DFT results

PBEsol gives the (111) surface of Pu3Ga in Pm-3m (10.3 Å film) (remark: not the ground state) a mean distance to the nearest neighbour of 3.079 Å, a distance between the film's outermost nuclei of 7.782 Å and a shortest distance between two atoms of 3.073 Å.
r²SCAN predicts that Pb substituting for Zr (site 2 of 2) in Zr3SiO in Cmcm (8.33% Pb) has a lattice constant a of 3.600 Å, a lattice constant b of 11.05 Å, a lattice constant c of 8.485 Å, a mean distance from the doped site to its 2 nearest neighbours of 2.780 Å and a change in volume per atom of 2.359 %.
rVV10 predicts that an isolated sheet of triclinic CuC2NH2Br in P-1 (1-layer) has an electron affinity of 3.92 eV.
HSE06 predicts that a neutral missing Hf atom (v_Hf) in tetragonal HfTiGe in P4/nmm (24-atom cell, chemical potentials of the pure elements) (remark: doubtful: it includes the strain energy of another functional's geometry) has a formation energy of 4.30 eV.
HSE06 gives the (10-10) face of rhombohedral Sc4Zn3Si in R-3m (thickness t = 4.0 Å) a density of states within about 0.2 eV of the Fermi level of 0.600 states/eV per atom.
r²SCAN predicts that a neutral Hf-on-Pt antisite (Hf_Pt) in orthorhombic HfPtGe in Pnma (supercell size: 24 atoms) has a theoretical gap between filled and empty levels of 0.000 eV.
r²SCAN predicts that tetragonal BaSrMg2Bi4 in I4mm has a formation energy of -0.76 eV per atom.
HSE06 gives the (11-20) surface of KLi2AsBr6 in R-3 (10.0 Å film) an ionization potential of 7.24 eV.
HSE06 predicts that a neutral Ti vacancy (site 3 of 4) in Ti5VC3 in Cmmm (36-atom cell, from the pure elements) (remark: doubtful: it includes the strain energy of another functional's geometry) has a formation energy of 5.24 eV.
PBEsol+DMFT gives the (110) face of cubic HoNiBi in F-43m (thickness t = 4.5 Å) (remark: 4f levels left out) a theoretical band gap of 0.00 eV.
When bulk ZnSnO3 (R-3) is measured, the optical gap is 3.7 eV (at an unstated temperature, by optical absorption). HSE06@PBE predicts that the (0001) face of ilmenite-type zinc metastannate (thickness t = 9.4 Å) has a theoretical band gap of 3.86 eV.
vdW-DF-cx predicts that a neutral Nb-on-Ti antisite (Nb_Ti) in tetragonal TiTa2NbC4 in P4/mmm (supercell size: 32 atoms) has a density of states within about 0.4 eV of the Fermi level of 0.327 states/eV per atom.
r²SCAN gives Ba substituting for Rb in Rb2VF4 in I4/mmm (1 in 8) a substitution energy of 0.95 eV.
r²SCAN predicts that a Pt substitutional on Pd (Pt_Pd) (13-fold site) in tetragonal La2Rh2Pd4B in P4/mmm (1 out of 16) has a substitution energy of -0.24 eV.
AM05 gives the (100) surface of HgZn2SSe2 in I-4m2 (8.0 Å film) an ionization potential of 5.32 eV.
r²SCAN predicts that the (110) face of tetragonal Fe5Sb4 in I4/m (thickness t = 13.1 Å) (remark: doubtful: it includes the strain energy of another functional's geometry) has a surface energy of 0.32 J/m².
HSE06 gives the (0001) surface of Ti4Nb3Pt2 in P-3m1 (8.4 Å film) a density of states within about 0.2 eV of the Fermi level of 1.119 states/eV per atom.
HSE06 gives the (001) face of cubic PdNi4S8 in F-43m (thickness t = 14.2 Å) a theoretical band gap of 0.00 eV.
r2SCAN+rVV10 predicts that Be substituting for Si (site 2 of 2) in SiSe2 in P21/c (1 in 8) has a lattice constant a of 6.332 Å, a lattice constant b of 16.88 Å, a lattice constant c of 6.153 Å, a mean distance from the doped site to its 4 nearest neighbours of 2.334 Å and a change in volume per atom of -0.685 %.
As measured, V3Si (Pm-3n) has a formation enthalpy of -150.62 kJ/mol (298 K). HSE06 gives A15 trivanadium silicide a formation energy of -0.56 eV per atom.
HSE06 gives hexagonal Mg2RuSn in P63/mmc (remark: doubtful: the average over energy may be far from the value at the Fermi level itself, and can even change the other way) a density of states within about 0.4 eV of the Fermi level of 0.497 states/eV per atom.
mBEEF predicts that an As substitutional on Ge (As_Ge) (site 1 of 13) in monoclinic SnGe13C2 in Cm (1 out of 39) (remark: doubtful: it includes the strain energy of another functional's geometry) has a substitution energy of 0.68 eV.
optB88-vdW predicts that In substituting for Sn (site 2 of 4) in SnGe2 in Pmm2 (1 in 8) (remark: doubtful: it includes the strain energy of another functional's geometry) has a substitution energy of 0.11 eV.
HSE06 gives the (100) face of tetragonal ScRhPtSn in I-4m2 (thickness t = 6.3 Å) a work function of 3.95 eV.